Calculated properties

compound  symmetry  system  method  remark  mean atomic volume [A^3/atom]  experiment
Ge4RuP4  P1  under uniaxial strain of -1.5% in the [100] direction  MACE-MPA-0+D3(BJ) (machine-learned potential)  -  18  -
CaIn2I4  C2/m  -  PET-MAD-S 1.6 (machine-learned potential)  -  42  -
LaAg2Si2  I4/mmm  -  GGA-PBEsol  -  19  volume = 19.63 Å³/atom (diffraction)
C13H12N2O2  P-1  at 1 GPa  HSE06+D3(BJ)  doubtful: the cell isn't fully relaxed  9  C13H12N2O2 (P-1) at ambient pressure: volume = 10.06 Å³/atom (298 K, diffraction)